Pb3Cd3S2Se4 (space group P4mm), -1.6% biaxial strain in the (110) plane by PET-OMat-S (machine-learned potential) -> V/N 25.5 Å^3/atom
MgNi2Sn (space group Fm-3m) by PET-OMat-S (machine-learned potential) -> Voigt–Reuss–Hill shear modulus 46.39 GPa, E_Hill 122.4 GPa, C11 141.0 GPa, C12 98.28 GPa, C44 77.44 GPa, νH 0.319
ScAl3O6 (space group R3) by MACE-MPA-0 (machine-learned potential) -> wavenumber of the lowest-lying optical phonon at the Brillouin zone centre (negative if imaginary) 157.1 cm^-1
Bi2PbHfO6 (space group Pmm2, no. 25) by PBE -> calculated min. direct gap 1.088 eV
rutile TiO2 (space group P42/mnm), +3% shear strain between [100] and [001] by GFN1-xTB (tight binding) -> E_strained − E_unstrained 2.660 meV per atom, shear stress τ 3.059 GPa
wurtzite aluminum nitride (space group P6_3mc, no. 186) by PBEsol -> directional harmonic mean hole mass ⟨1/mh*⟩⁻¹ 0.679 m_e, Voigt–Reuss–Hill shear modulus 120.3 GPa, E_Hill 300.8 GPa, C11 380.4 GPa, C12 135.7 GPa [expt.: shear modulus = 130 GPa (polycrystal, ultrasonic), Young's modulus = 310 GPa (ceramic, 99.8% purity), C11 = 410 GPa, C12 = 149 GPa (wurtzite, 298 K)]
Cr2HfZrN4 (space group P2/m, no. 10) by WC -> electronic DOS in a window of about ±0.2 eV centered on the Fermi energy 0.231 states/eV per atom, spin polarization ratio near the Fermi energy -81.81 %, max. atomic spin moment ms 2.051 μB
Fe2MnAs2O10 (space group Fddd, no. 70) by PBE+U -> net magnetization 0.87 μB/atom
L12 CuNi3 by SevenNet-0 (machine-learned potential) -> Voigt–Reuss–Hill shear modulus 63.00 GPa, E_Hill 169.5 GPa, C11 231.2 GPa, C12 158.2 GPa, C44 90.85 GPa, νH 0.345
W3SnSSe7 (space group P3m1, no. 156) by PBE+D3(BJ) -> V/N 20.6 Å^3/atom
C11b HfPd2, +2.4% (001) biaxial strain by WC -> V/N 17.1 Å^3/atom
cristobalite-type boron arsenate (space group I-4, no. 82), +3% axial strain in the [110] direction by PBE -> lattice parameter along the a axis 4.660 Å, c 6.786 Å, volumetric mass density 3.376 g/cm^3, average nearest-neighbor distance 1.523 Å, shortest O–neighbor distance in the first coordination shell 1.482 Å, largest O–ligand distance in the first coordination shell 1.483 Å [expt.: unstrained BAsO4 (I-4): a = 4.458, c = 6.796 Å, density = 3.642 g/cm³]
CdMgS2 (space group P3m1, no. 156) by PBE -> volumetric mass density 3.396 g/cm^3, average nearest-neighbor distance 2.495 Å, lattice parameter along the a axis 4.123 Å, c 6.672 Å, mean bond length between the Mg site and its 4 nearest neighbours 2.485 Å
Sr2PdO3 (space group Immm, no. 71), -1% axial strain in the [001] direction by PET-OMat-S+D3(BJ) (machine-learned potential) (remark: without LO-TO splitting) -> highest phonon wavenumber at q = 0 (without LO–TO splitting) 618 cm^-1
SrScC4 (space group C2/m) by PET-OMat-S (machine-learned potential) (remark: without LO-TO splitting) -> highest phonon wavenumber at q = 0 (without LO–TO splitting) 1711 cm^-1
V2SeS (space group P-6m2, no. 187) by PBE -> heat of formation -0.70 eV per atom
Ca2PI (space group R-3m, no. 166), +2.4% axial strain in the [11-20] direction by CHGNet 0.3.0 (machine-learned potential) -> V/N 30.4 Å^3/atom [expt.: unstrained Ca2PI (R-3m): volume = 29.75 Å³/atom (diffraction)]
Ba2ZrTiO6 (space group P4/mmm, no. 123) by PBE -> V/N 14.1 Å^3/atom
Pb2SiC2 (space group R3m, no. 160) by revPBE (remark: doubtful) -> electronic DOS in a window of about ±0.2 eV centered on the Fermi energy 0.307 states/eV per atom
Sr2TiSnO6 (space group P4mm, no. 99), +2.25% (001) biaxial strain by rigid-ion Morse (force field) (remark: doubtful) -> V/N 13.1 Å^3/atom
Fe3Ni3Se8 (space group C2/m), -1.5% biaxial strain in the (001) plane by optB88-vdW -> electronic DOS in a window of about ±0.4 eV centered on the Fermi energy 0.787 states/eV per atom, spin polarization ratio near the Fermi energy -17.48 %, max. atomic spin moment ms 0.843 μB
tin nitride (Sn3N4) (space group I-43d, no. 220) by r²SCAN+D3(BJ)+SOC -> heat of formation 0.17 eV per atom
SrCaTi2O6 (space group Fm-3m, no. 225) by PBEsol -> V/N 11.6 Å^3/atom
Ta2SbVO10 (space group Pm, no. 6) by LAK -> calculated min. direct gap 1.692 eV
ZrGe3O8 (space group C222, no. 21), +1% (001) biaxial strain, out-of-plane dimension fixed by rigid-ion Morse (force field) -> E_strained − E_unstrained 3.350 meV per atom, average in-plane normal stress (+ tensile, − compressive) 4.664 GPa
orthorhombic MgGeN2 (space group Pna21) by PBEsol -> lattice parameter along the a axis 5.499 Å, b-axis length 6.620 Å, c 5.174 Å, volumetric mass density 4.407 g/cm^3, average nearest-neighbor distance 1.913 Å, shortest N–neighbor distance in the first coordination shell 1.853 Å [expt.: a = 5.494, b = 6.611, c = 5.166 Å (wurtzite-derived orthorhombic, powder, on the paper's own axes), density = 4.41 g/cm³ (X-ray density, X-ray powder diffraction)]
MoFeIr2B2 (space group Pmn2_1, no. 31), +2% (010) biaxial strain, out-of-plane dimension fixed by PBEsol -> average nearest-neighbor distance 2.274 Å, shortest Ir–neighbor distance in the first coordination shell 2.166 Å, largest Ir–ligand distance in the first coordination shell 2.270 Å
Y2ScAlO6 (space group P-6m2) by PBEsol -> ΘD (elastic) 586.1 K
Y2GaInN4 (space group I-4m2, no. 119) by PET-MAD-S 1.6 (machine-learned potential) -> V/N 13.0 Å^3/atom
Sc2MgO4 (space group R3m, no. 160) by r²SCAN -> effective mass of electrons 0.80 m_e
In4SiO8 (space group C2/m, no. 12), under 1.5 GPa by r²SCAN -> V/N 12.7 Å^3/atom
HgZn4Se4Te (space group Imm2), +2.4% biaxial strain in the (001) plane by r²SCAN -> effective mass of electrons 0.08 m_e